1. rhombohedral AgCrS2 in R3m, #160: DFT-HSE06 Eg (HSE06) 2.04 eV
2. trigonal Ni2AsO6 in P312, #149: DFT-HSE06 Eg (HSE06) 0.00 eV
3. Ba2NiOsO6 in Fm-3m: DFT-HSE06 Eg (HSE06) 0.83 eV
4. tetragonal PuVO4 in I41/amd, #141: DFT-HSE06 Eg (HSE06) 1.96 eV
5. Ba2EuO3 in Cmcm: DFT-HSE06 Eg (HSE06) 1.21 eV
6. Mn5O8 in C2/m: DFT-HSE06 Eg (HSE06) 2.31 eV
7. rhombohedral Cs2Co2O5 in R-3m, #166: DFT-HSE06 Eg (HSE06) 3.00 eV
8. Ba2ZnP2 in Ibam: DFT-HSE06 Eg (HSE06) 1.26 eV
9. rhombohedral Eu3(PO4)2 in R-3m, #166: DFT-HSE06 Eg (HSE06) 3.18 eV
10. rhombohedral Mn3Fe3O8 in R-3m, #166: DFT-HSE06 Eg (HSE06) 0.00 eV
11. Cs3Co2O5 in Cm: DFT-HSE06 Eg (HSE06) 2.69 eV
12. orthorhombic GdBiThO2 in Cmcm, #63: DFT-HSE06 Eg (HSE06) 0.77 eV
13. orthorhombic LiMn2O4 in Imma, #74: DFT-HSE06 Eg (HSE06) 2.10 eV; vs experimental value: LiMn2O4 (Fd-3m): band gap 1.2 eV
14. EuIF in P4/nmm: DFT-HSE06 Eg (HSE06) 3.48 eV
15. triclinic Li3V5O8 in P1, #1: DFT-HSE06 Eg (HSE06) 0.86 eV
16. monoclinic Cs9Ni8O17 in C2/m, #12: DFT-HSE06 Eg (HSE06) 2.26 eV
17. monoclinic MnF3 in C2/c, #15: DFT-HSE06 Eg (HSE06) 2.38 eV
18. orthorhombic Mn6SiBC2 in Amm2, #38: DFT-HSE06 Eg (HSE06) 0.00 eV
19. tetragonal MnTeO4 in I41md, #109: DFT-HSE06 Eg (HSE06) 0.00 eV
20. LiTlAlF6 in P-31c: DFT-HSE06 Eg (HSE06) 1.21 eV
21. CsScCl3 in P63/mmc: DFT-HSE06 Eg (HSE06) 1.21 eV
22. infinite-layer SrCuO2 in P4/mmm, #123: DFT-HSE06 Eg (HSE06) 2.16 eV; vs experimental value: SrCuO2 (phase not stated): optical gap 1.8 eV
23. quadruple perovskite Cu3Mn4ThO12: DFT-HSE06 Eg (HSE06) 0.00 eV
24. monoclinic KMnO2 in C2/m, #12: DFT-HSE06 Eg (HSE06) 3.89 eV
25. NaCuMn2O6 in Cm: DFT-HSE06 Eg (HSE06) 2.87 eV
26. monoclinic LiCo3Ge2O8 in C2/c, #15: DFT-HSE06 Eg (HSE06) 1.53 eV
27. CuCo2O4 in Imma: DFT-HSE06 Eg (HSE06) 1.13 eV; vs experimental value: CuCo2O4 (spinel, Fd-3m): optical gap 1.38 eV (powder, direct transition, 32 nm crystallites, diffuse reflectance)
28. tetragonal Cs4VSiP4 in P42/m, #84: DFT-HSE06 Eg (HSE06) 0.72 eV
29. orthorhombic MnFe2O4 in Imma, #74: DFT-HSE06 Eg (HSE06) 1.25 eV; vs experimental value: MnFe2O4 (Fd-3m): optical gap 1.5 eV (nanostructure, 6 nm, diffuse reflectance)
30. monoclinic Sm2MnFeO6 in P21/c, #14: DFT-HSE06 (remark: 4f levels left out) Eg (HSE06) 2.07 eV
31. monoclinic LaFeMoO6 in P21/m, #11: DFT-HSE06 Eg (HSE06) 2.86 eV
32. ScNiAs in R3m: DFT-HSE06 Eg (HSE06) 0.00 eV